Calculated properties

Crystal  Symmetry  System  Method  Remark  Result  experiment
B₇P₂Bi₃Sb₂  R3m, No. 160  -  DFT-PBEsol  -  formation enthalpy 0.49 eV per atom  -
Rb₆OTe₂  P3̄m1, No. 164  -  SevenNet-l3i5 (machine-learned potential)  -  volume per atom 38.5 A^3/atom  -
Ga4AlSbAs4  R3m  -  DFT-r2SCAN  -  frequency of the lowest Γ-point optical mode (negative values denote imaginary frequencies) 40.85 cm-1  -
MoNi₆In  P4/mmm, No. 123  -  DFT-PBEsol  without LO-TO splitting  highest optical phonon frequency at Γ 277 cm-1  -
MgSc₂HfO₆  R3, No. 146  -  DFT-PBEsol  -  volume per atom 11.5 A^3/atom  -
Al₃Ni₂  Immm, No. 71  under biaxial strain of +1% in the (100) plane  optB88-vdW  -  theoretical E_gap 0.00 eV  -
CuAlSeS  Pm, No. 6  -  PET-OMAD-S (machine-learned potential)  -  highest Gamma-point phonon wavenumber of the calculated cell 473.9 cm-1; excess enthalpy over a mechanical mixture of P42/m CuAlSe₂ and P42/m CuAlS₂ 0.023 meV atom⁻¹  -
Ga4PAs2Sb  I-4  -  DFT-PBEsol  -  m_e* 0.03 m_0  -
CsLiS  P6̄m2, No. 187  cell parameters taken from CsLiSe  DFT-PBEsol  -  theoretical direct band gap 2.183 eV  -
Sr4CoAu  P4/mmm  -  HSEsol  -  net spin moment 0.29 Bohr magnetons per atom  -
CaTiIr₂Ge  I4̄m2, No. 119  -  PET-OMat-S (machine-learned potential)  without LO-TO splitting  highest optical phonon frequency at Γ 273 cm-1  -
SrZn₂GaSi  I4mm, No. 107  +1.6% uniaxial deformation along [100]  MS0  -  DOS within ~0.2 eV of E_F 0.242 states/eV per atom; elastic strain energy 0.858 meV atom⁻¹; uniaxial normal stress (compression negative) 1.471 GPa  -
Mg₄RhPd₂Au  R3̄m, No. 166  -  PET-MAD-S 1.6 (machine-learned potential)  without LO-TO splitting  highest optical phonon frequency at Γ 297 cm-1  -
MgAg2GeSe4  I-42m  -  DFT (LDA)  -  volume per atom 24.5 A^3/atom  -
La2SSeH2  P-3m1  -  DFT-PBEsol  -  mean electronic dielectric constant ε_∞ 8.116; directionally averaged long-wavelength refractive index 2.849; birefringence Δn (n_e − n_o) -0.049  -
GaAl₃P₃Sb  Cm, No. 8  -3% uniaxial deformation along [010]  GFN1-xTB (tight binding)  without LO-TO splitting  highest optical phonon frequency at Γ 410 cm-1  -
Ca₂TeCl₂  P3̄m1, No. 164  -  DFT-r2SCAN  -  volume per atom 28.2 A^3/atom  -
MgScZr₂C  P4/mmm, No. 123  -  PET-OMAD-S (machine-learned potential)  -  G_VRH 67.59 GPa; Hill Young's modulus E_H 167.6 GPa; elastic constant C11 233.4 GPa; elastic constant C12 54.61 GPa; elastic constant C13 53.04 GPa; elastic constant C33 184.0 GPa  -
Au₃In  Pm3̄m, No. 221  -  DFT-r2SCAN  -  DOS within ~0.2 eV of E_F 0.298 states/eV per atom; mean carrier speed at the Fermi energy 12.48 10⁵ m/s; G_VRH 14.39 GPa; Hill Young's modulus E_H 41.62 GPa; elastic constant C11 143.8 GPa; elastic constant C12 121.1 GPa  -
Ba2RuTlO6  Fm-3m  on the lattice of Ba2RuAlO6  DFT-HSE06  without LO-TO splitting  highest optical phonon frequency at Γ 981 cm-1  -
Co2NiAl3  C2/m  -4.5% biaxial strain in the (001) plane, other dimensions held  DFT-HSE06  -  DOS within ~0.2 eV of E_F 0.197 states/eV per atom; elastic strain energy 68.23 meV atom⁻¹; direction-averaged in-plane stress σ_ip (positive for tension) -23.27 GPa  -
Fe₃Ni₄Ge  P4/mmm, No. 123  under 8 GPa pressure  DFT-r2SCAN  -  calculated density 9.007 g/cm^3; avg. NN distance r_NN 2.487 Å; avg. NN distance at the Ni site (8 neighbors) 2.488 Å  -
MoAs  P-6m2  on the lattice of MoP  DFT-PBEsol  -  frequency of the lowest Γ-point optical mode (negative values denote imaginary frequencies) 342.0 cm-1  -
rocksalt bismuth monoselenide  -  -  DFT-r2SCAN  without LO-TO splitting  highest optical phonon frequency at Γ 98 cm-1  BiSe (P-3m1): highest zone-centre phonon = 156 cm⁻¹ (single crystal, Raman at room temperature)
BeZnSeTe  R3m, No. 160  -  B3LYP+SOC  -  theoretical E_gap 2.03 eV  -
TiFeO₃  R3c, No. 161  -  WC  doubtful: it includes the strain energy of another functional's geometry  formation enthalpy -2.44 eV per atom  TiFeO3 (ilmenite, R-3): formation enthalpy = -288.5 kcal/mol
CGe₂Si₅  I4̄2m, No. 121  -  DFT-HSE06  -  volume per atom 17.6 A^3/atom  -
coesite (silicon(IV) oxide)  -  under biaxial strain of -1.2% in the (100) plane  DFT-PBEsol  -  static dielectric constant κ 5.4  unstrained SiO2 (amorphous, vitreous silica): static permittivity = 3.8 (293 K)
RuCuTi₂  Fm3̄m, No. 225  -  DFT-PBEsol  -  DOS within ~0.2 eV of E_F 0.790 states/eV per atom; mean carrier speed at the Fermi energy 3.216 10⁵ m/s; G_VRH 42.98 GPa; Hill Young's modulus E_H 119.8 GPa; elastic constant C11 208.3 GPa; elastic constant C12 177.0 GPa  -
C54 RuAl₂  -  under biaxial strain of +1% in the (100) plane  DFT-PBEsol  -  frequency of the lowest Γ-point optical mode (negative values denote imaginary frequencies) 133.2 cm-1  -
BaCu₂Si  Pmmn, No. 59  -  DFT-PBEsol  without LO-TO splitting  highest optical phonon frequency at Γ 322 cm-1  -
RuPdSi  F4̄3m, No. 216  -  DFT (LDA)  without LO-TO splitting  highest optical phonon frequency at Γ 378 cm-1  -